| compound | space group | system | method | remark | result | lab value |
|---|---|---|---|---|---|---|
| orthorhombic Y₄S₃O₄ | Amm2 | substitutional fluorine impurity at the oxygen site (F_O) (site 2 of 3), 1 out of 12 | LDA | doubtful | calculated largest Eg near the Fermi energy 1.167 eV | - |
| triclinic MgCd₄S₃Se₂ | P1 | - | HSE06 | - | calculated largest Eg near the Fermi energy 1.830 eV; calculated energy separation between the highest filled and lowest empty states 1.830 eV | - |
| β′-MoO3 | P21/c | Ni substituting for Mo (site 1 of 2), 1 in 8 | r2SCANh | - | calculated largest Eg near the Fermi energy 1.752 eV; calculated energy separation between the highest filled and lowest empty states 1.752 eV; net μ_spin per cell 2 μ_B; largest single-site spin moment (m_max) 0.924 μ_B | undoped MoO3 (orthorhombic alpha-MoO3, Pnma): band gap 3.2 eV |
| GaN | - | substitutional rhenium impurity at the gallium site (Re_Ga), 1 out of 18 | mTASK | - | calculated largest Eg near the Fermi energy 2.683 eV; calculated energy separation between the highest filled and lowest empty states 0.000 eV | undoped GaN (hexagonal, P63mc): band gap 3.36 eV (300 K) |
| monoclinic Ag₂CrGaO₄ | C2/m | neutral vacant silver site (Va_Ag), 32-atom host supercell | HSE06 | - | calculated largest Eg near the Fermi energy 2.165 eV; calculated energy separation between the highest filled and lowest empty states 0.000 eV | - |
| rhombohedral LiSbS₂ | R3̄ | neutral copper interstitial (Cuᵢ), 48-atom host supercell | r2SCAN+D4 | - | calculated largest Eg near the Fermi energy 1.251 eV; calculated energy separation between the highest filled and lowest empty states 0.000 eV | - |
| cubic Rb₂AgFeF₆ | Fm3̄m | substitutional mercury impurity at the silver site (Hg_Ag), 1 out of 4 | B1WC | not the ground state; doubtful | calculated largest Eg near the Fermi energy 0.878 eV; net μ_spin per cell 19 μ_B | - |
| rhombohedral Pb₃SnTe₄ | R3̄m | - | v2-sregTM | - | calculated largest Eg near the Fermi energy 0.745 eV; calculated energy separation between the highest filled and lowest empty states 0.745 eV | - |
| Na4TiO4 | P-1 | - | HSE06 | - | calculated largest Eg near the Fermi energy 4.962 eV; calculated energy separation between the highest filled and lowest empty states 4.962 eV | - |
| rhombohedral HfGe₄SiN₈ | R3m | - | AM05 | - | calculated largest Eg near the Fermi energy 1.527 eV; calculated energy separation between the highest filled and lowest empty states 1.527 eV | - |
| trigonal B₆P₂AsSb₃ | P3m1 | - | SCAN | - | calculated largest Eg near the Fermi energy 0.534 eV; calculated energy separation between the highest filled and lowest empty states 0.534 eV | - |
| cubic Fr₂AgBiCl₆ | Fm3̄m | neutral vacant francium site (Va_Fr), 30-atom host supercell | PBEsol | - | calculated largest Eg near the Fermi energy 1.719 eV; calculated energy separation between the highest filled and lowest empty states 0.000 eV | - |